Computed values

| compound | space group | case | functional | remark | result | experimental value |
|---|---|---|---|---|---|---|
| Ga₂InP₂As | I4̄m2, no. 119 | +1.2% equibiaxial strain in (001) | GFN1-xTB (tight binding) | - | volume 24 Å³ per atom | - |
| CaSrO₂ | R3̄m, no. 166 | - | AM05 | - | volume 15 Å³ per atom | - |
| In₂CoSc₃ | P4/mmm, no. 123 | - | PBEsol+DMFT | - | largest persistent d-electron local moment in the paramagnet 0.519 μB; maximum instantaneous local moment of a d shell 1.493 μB; m*/m_band 1.333 | - |
| Zr₂PS₂ | C2/m, no. 12 | - | HSE06+D3(BJ) | - | calculated energy band gap 0.0 eV | - |
| YRb₃Br₆ | R3̄, no. 148 | at the lattice parameters of Rb₃ScBr₆ | DSH | - | calculated direct band gap 7.592 eV | - |
| GaBr2I | C2/m | - | rVV10 | doubtful | orientationally averaged effective hole mass (harmonic average) 4.750 mₑ | - |
| monoclinic AgCNS | - | shear strain of +1.5% between the [010] and [100] directions | DFT-HSE06 | - | calculated energy band gap 3.5 eV | AgCNS (C2/c): band gap = 3.4 eV (powder, nanostructure, diffuse reflectance) |
| PdIrSi | F4̄3m, no. 216 | - | PBEsol+SOC | - | calculated energy band gap 0.0 eV | - |
| LaScCu2O2Te2 | P4mm | - | MACE-MPA-0 (machine-learned potential) | - | lowest ω_opt(Γ) (< 0 if imaginary) 30.75 cm-1 | - |
| MgHfPtZn | F-43m | - | LAK | - | density of states within about 0.2 eV of the Fermi energy 0.410 states/eV per atom; average vF 4.578 10⁵ m/s | - |
| Ga₂MgSiN₄ | I4̄2m, no. 121 | P = 6 GPa | DFT-r2SCAN | without LO-TO splitting | top zone-centre optical mode 835 cm-1 | - |
| L12 PdAu3 | Pm-3m | - | DFT-r2SCAN | - | electron-phonon coupling strength λ 0.133; 300 K electron mean free path 37.08 nm | - |
| Ga₃InP₃Sb | R3m, no. 160 | - | HISS | - | calculated energy band gap 0.7 eV | - |
| monoclinic NiP₂ | C2/c, no. 15 | -1.5% equibiaxial strain in (010) | DFT-PBEsol | - | volume 14 Å³ per atom | unstrained NiP2 (C2/c): volume = 14.50 Å³/atom (diffraction) |
| AlSeCl₇ | P1, no. 1 | P = 4 GPa | r2SCAN+D3(BJ) | - | volume 22 Å³ per atom | AlSeCl7 (P1) at ambient pressure: volume = 28.02 Å³/atom (diffraction) |
| Al₃AuZr₂ | R3̄m, no. 166 | - | PET-OMat-S (machine-learned potential) | - | Voigt–Reuss–Hill shear modulus 80.45 GPa; aggregate Young's modulus Y (VRH) 197.0 GPa; elastic modulus C11 223.6 GPa; elastic modulus C12 52.25 GPa; elastic modulus C13 72.51 GPa; elastic modulus C33 233.5 GPa | - |
| ZnCuCdAu | F4̄3m, no. 216 | - | WC | - | density of states within about 0.2 eV of the Fermi energy 0.246 states/eV per atom; average vF 13.78 10⁵ m/s | - |
| Cs5CuSbAs | R3m | - | DFT-r2SCAN | - | lowest ω_opt(Γ) (< 0 if imaginary) 29.52 cm-1 | - |
| GaAlMg₃Se₆ | R3m, no. 160 | uniaxial strain ε = +1.5% along [11̄00] | HISS+SOC | - | calculated energy band gap 0.7 eV | - |
| beta-Ga₂O₃ | - | -2.4% equibiaxial strain in (100) | GFN1-xTB (tight binding) | - | energy difference ΔE with respect to the unstrained lattice 6.585 meV per atom; ⟨σ∥⟩ (tension positive) -4.088 GPa | - |
| YLa₃B₄S₁₂ | Pm, no. 6 | - | DFT-r2SCAN | - | orientationally averaged effective hole mass (harmonic average) 1.271 mₑ | - |
| TiSnS2Se2 | Pm | at 6 GPa | r2SCAN+D3(BJ) | - | lowest ω_opt(Γ) (< 0 if imaginary) 54.62 cm-1 | - |
| SiGe₃ | R3m, no. 160 | -1.5% equibiaxial strain in (0001) | r2SCAN+rVV10 | - | volume 21 Å³ per atom | - |
| La2InTe | P4/mmm | - | HISS | - | density of states within about 0.2 eV of the Fermi energy 0.715 states/eV per atom; average vF 3.833 10⁵ m/s; elastic modulus C11 63.58 GPa; elastic modulus C12 74.80 GPa; elastic modulus C13 12.66 GPa; elastic modulus C33 125.0 GPa | - |